{"compound": "Hf4S", "space_group": "P2/c", "system": "(001) surface, 5.7 Å film", "method": "rMS-RPBEl", "remark": "doubtful: it includes the strain energy of another functional's geometry", "E_surf [J/m²]": 1.8}
{"compound": "SrPt2In2", "space_group": "No. 2", "system": "Pb_In (4-fold site), site fraction 1/12", "method": "optB88-vdW", "electronic density of states near the Fermi level (within about 0.4 eV) [states/eV per atom]": 0.473}
{"compound": "TiAl3", "space_group": "No. 139", "method": "r²SCAN", "electronic density of states near the Fermi level (within about 0.4 eV) [states/eV per atom]": 0.355}
{"compound": "MgBeSnPbP4", "space_group": "No. 82", "method": "HSE06", "Voigt–Reuss–Hill shear modulus [GPa]": 37.57, "E_VRH [GPa]": 95.13, "elastic constant C11 [GPa]": 97.10, "elastic constant C12 [GPa]": 51.84, "elastic constant C13 [GPa]": 50.14, "elastic constant C33 [GPa]": 112.1}
{"compound": "Mg12RhIn3", "space_group": "No. 123", "method": "r²SCAN+rVV10", "electronic density of states near the Fermi level (within about 0.4 eV) [states/eV per atom]": 0.379}
{"compound": "Rh2AgZn3", "space_group": "No. 65", "method": "rev-vdW-DF2", "electronic density of states near the Fermi level (within about 0.2 eV) [states/eV per atom]": 0.165}
{"compound": "ScFe4P2", "space_group": "P42/mnm", "system": "(001) surface, 7.0 Å film", "method": "PBEsol", "electronic density of states near the Fermi level (within about 0.2 eV) [states/eV per atom]": 0.844, "spin polarisation in the vicinity of the Fermi level [%]": -0.52, "maximum atom-resolved spin moment [μB]": 2.111}
{"compound": "Nb2RuIr9", "space_group": "No. 123", "system": "neutral V_Nb, 48-atom simulation cell, with respect to the elemental phases", "method": "PBEsol", "remark": "doubtful", "formation enthalpy [eV]": 3.9}
{"compound": "In2STe2 (100) surface", "space_group": "No. 44", "system": "8.7-Å-thick slab", "method": "HSE12", "ionization energy [eV]": 6.3}
{"compound": "BaLaFeO4", "space_group": "No. 107", "method": "PBEsol+DMFT", "maximum long-time d-shell magnetic moment in the paramagnetic phase [μB]": 4.630, "maximum short-time (τ = 0) d-shell moment [μB]": 4.664}
{"compound": "NbW3SSe7", "space_group": "Pm", "system": "neutral W vacancy (site 1 of 3), 24-atom cell, from the pure elements", "method": "r²SCAN", "remark": "doubtful: it includes the strain energy of another functional's geometry", "formation enthalpy [eV]": 3.6}
{"compound": "SrCuSb (11-20) surface", "space_group": "No. 194", "system": "8.9-Å-thick slab", "method": "optPBE-vdW", "ionization energy [eV]": 3.8}
{"compound": "CsAgBr2", "system": "(100) thin film, around 10 angstroms thick, outermost silver swapped out for lithium", "method": "HSEsol", "CBM depth below vacuum [eV]": 2.1}
{"compound": "Co2Ni3Cu2", "space_group": "No. 107", "system": "neutral Ni_Cu (next to 8 Cu and 4 Ni), supercell size: 35 atoms", "method": "BEEF-vdW", "electronic density of states near the Fermi level (within about 0.4 eV) [states/eV per atom]": 1.025, "spin polarisation in the vicinity of the Fermi level [%]": -63.62, "net spin magnetisation per cell [μB]": 25.43, "maximum atom-resolved spin moment [μB]": 1.718}
{"compound": "BaAg2BiAs", "space_group": "P4/nmm", "method": "TM", "remark": "doubtful: it includes the strain energy of another functional's geometry", "formation energy per atom [eV atom⁻¹]": -0.5}
{"compound": "Au3Ag2 (110) surface", "space_group": "No. 83", "system": "13.5-Å-thick slab", "method": "r²SCAN", "E_surf [J/m²]": 1.2}
{"compound": "HfCu2Si2 (100) surface", "space_group": "No. 139", "system": "5.5-Å-thick slab", "method": "r²SCAN+SOC", "remark": "doubtful", "electronic density of states near the Fermi level (within about 0.2 eV) [states/eV per atom]": 0.251}
{"compound": "Co9B2Si4", "space_group": "No. 121", "system": "neutral V_Co (4-fold site), 30-atom simulation cell, with respect to the elemental phases", "method": "PET-OMat-S (machine-learned potential)", "formation enthalpy [eV]": 1.1}
{"compound": "YAlO3 perovskite", "system": "Fe_Al, site fraction 1/8", "method": "r²SCAN", "remark": "doubtful: two programs disagree under PBEsol", "energy of substitution [eV]": 4.5}
{"compound": "HfZr5N6", "space_group": "No. 187", "system": "Pb_Zr (site 1 of 3), site fraction 1/20", "method": "vdW-DF-C09", "remark": "doubtful: it includes the strain energy of another functional's geometry", "energy of substitution [eV]": 7.3}
{"compound": "kyanite (Al2SiO5)", "method": "SevenNet-l3i5+D3(BJ) (machine-learned potential)", "formation energy per atom [eV atom⁻¹]": -3.0, "lab value": "formation enthalpy = -2590 kJ/mol (298.15 K, solution calorimetry and heat capacities)"}
{"compound": "BaB2PbO6", "space_group": "No. 148", "system": "P_O, site fraction 1/24", "method": "HSE06", "a [Å]": 5.143, "length of lattice vector c [Å]": 18.35, "mean distance between the dopant and the closest atom [Å]": 1.926, "relative change in mean atomic volume [%]": 2.627}
{"compound": "orthorhombic MgSiO3 perovskite", "system": "Pt_Mg, site fraction 1/8", "method": "r²SCAN", "net spin magnetisation per cell [μB]": 2, "maximum atom-resolved spin moment [μB]": 1.248}
{"compound": "Li2CdGe (110) surface", "space_group": "No. 225", "system": "6.7-Å-thick slab", "method": "r²SCAN", "mean nearest-neighbor separation [Å]": 2.686, "extent of the slab's atomic coordinates along the surface normal [Å]": 4.846, "smallest interatomic separation [Å]": 2.657}
{"compound": "SrAlSiH", "system": "(11-20) thin film, around 8 angstroms thick, outermost hydrogen swapped out for fluorine", "method": "r²SCAN", "CBM depth below vacuum [eV]": 3.2}
{"compound": "TaWMo4Al2 (11-20) surface", "space_group": "No. 166", "system": "6.6-Å-thick slab", "method": "HSE06", "calculated band gap E_g [eV]": 0.0}
{"compound": "CaMgAu4In2 (11-20) surface", "space_group": "No. 166", "system": "11.9-Å-thick slab", "method": "r²SCAN", "mean nearest-neighbor separation [Å]": 2.830, "extent of the slab's atomic coordinates along the surface normal [Å]": 9.811, "smallest interatomic separation [Å]": 2.689}
{"compound": "AuCu3Zn4", "space_group": "P4/mmm", "system": "neutral Au vacancy, 32-atom cell", "method": "PBEsol", "electronic density of states near the Fermi level (within about 0.4 eV) [states/eV per atom]": 0.263}
{"compound": "TaGeSb (100) surface", "space_group": "No. 129", "system": "5.6-Å-thick slab", "method": "r²SCAN+SOC", "electronic density of states near the Fermi level (within about 0.2 eV) [states/eV per atom]": 0.787}
{"compound": "CdNiC2O6", "space_group": "No. 148", "method": "r²SCAN", "maximum atom-resolved spin moment [μB]": 1.714}
{"compound": "Y6MnSn2", "space_group": "P-62m", "system": "(10-10) surface, 14.0 Å film", "method": "r²SCAN", "magnetic moment [μ_B/atom]": 0.0}
{"compound": "LaCuAlSi2 (100) surface", "space_group": "No. 119", "system": "8.1-Å-thick slab", "method": "HSE06", "work function φ [eV]": 3.8}